Computed values

## Cd2Be4S3Se3 [P3m1]
r2SCAN results
energy of formation: -0.89 eV per atom

## NbTaS3Te [P3m1], in the unit cell of NbVS3Te
optB88-vdW results
density of states within about 0.2 eV of the Fermi level: 0.998 states/eV per atom

## wurtzite CdS, +2% [11-20] uniaxial strain, lateral dimensions fixed
LDA results
computed smallest direct gap: 0.789 eV
measured: unstrained CdS (P63mc): band gap 2.42 eV

## PdSnSe2 [R-3m]
r2SCAN results
energy of formation: -0.32 eV per atom

## MgMoN2 [P6_3/mmc], at 12 GPa
r2SCAN results
remark: without LO-TO splitting
top optical phonon: 832 cm⁻¹

## HfNiSi [P4/nmm]
r2SCAN results
lowest optical phonon at the zone centre (negative if imaginary): 112.0 cm⁻¹

## K2InTlI6 [R3]
LDA results
volume: 40.8 Å³ per atom

## LiGaTe2 [P3m1]
PBEsol results
density of states within about 0.2 eV of the Fermi level: 0.264 states/eV per atom
mean Fermi velocity: 4.082 10⁵ m/s

## Sr3Al2O6 [I4/mmm], +1.6% biaxial strain in the (001) plane
B3PW91 results
computed smallest direct gap: 4.350 eV
measured: unstrained Sr3Al2O6 (Pa-3): band gap 6.3 eV

## LiGaSeS [I2_12_12_1]
PBEsol results
volume: 21.3 Å³ per atom

## AgPdP [F-43m]
PBEsol results
energy of formation: -0.08 eV per atom

## BaSr3SnGe3 [Pmm2]
PBEsol results
elastic Debye temperature: 232.0 K

## hcp Co [P6_3/mmc], uniaxial strain ∥ [1-100]: +1%
PBEsol results
net moment: 1.58 μB per atom
measured: unstrained Co (P63/mmc): saturation moment per atom 1.7 μB (bulk)

## Mg2SnGeSe6 [R3]
rMS-RPBEl results
volume: 24.2 Å³ per atom

## ordered YP0.25Sb0.75 [Cmmm]
r2SCAN results
density of states within about 0.2 eV of the Fermi level: 0.106 states/eV per atom
shear modulus (Hill average): 43.82 GPa
Young's modulus (Hill average): 108.4 GPa
Poisson's ratio (Hill average): 0.237
longitudinal speed of sound in a polycrystal: 4.786 km/s
transverse speed of sound in a polycrystal: 2.809 km/s

## TlSnGaF6 [P3]
DSH results
computed band gap: 7.09 eV

## Rb2Pt3Se4 [Fmmm]
vdW-DF3-opt2 results
hole mass (harmonic mean over directions): 0.547 m_e

## MgIn2ZrN4 [I-42m]
PBEsol results
mean electron mass: 0.33 electron masses

## SrAg2P4 [I4/mmm]
PET-MAD-S 1.6 (machine-learned potential) results
bulk modulus: 61 GPa

## ordered Cd0.25Zn0.75Se [R3m]
RS-DDH results
computed band gap: 1.93 eV
measured: Cd0.25Zn0.75Se (alloy, F-43m): band gap 2.46 eV (film, 15 K, photoluminescence)

## Ba2ScFeO6 [Fm-3m]
LAK results
remark: not the ground state
net moment: 0.30 μB per atom

## Li2AlIrO4 [P2/m], (100) plane strained biaxially by +2%, remaining dimensions unchanged
PBEsol results
remark: without LO-TO splitting
top optical phonon: 587 cm⁻¹

## SrTiPt2Sn [I-4m2]
HSE06 results
elastic constant C33: 163.8 GPa
elastic constant C44: 22.72 GPa
Poisson's ratio (Hill average): 0.393
longitudinal speed of sound in a polycrystal: 3.810 km/s
transverse speed of sound in a polycrystal: 1.598 km/s
elastic Debye temperature: 193.7 K

## Ga3AlAsP3 [Pmm2]
PBEsol results
lowest optical phonon at the zone centre (negative if imaginary): 87.64 cm⁻¹
mean lattice thermal conductivity at 300 K: 38.29 W/(m K)
mean lattice thermal conductivity at 300 K with a single isotope of each element: 39.31 W/(m K)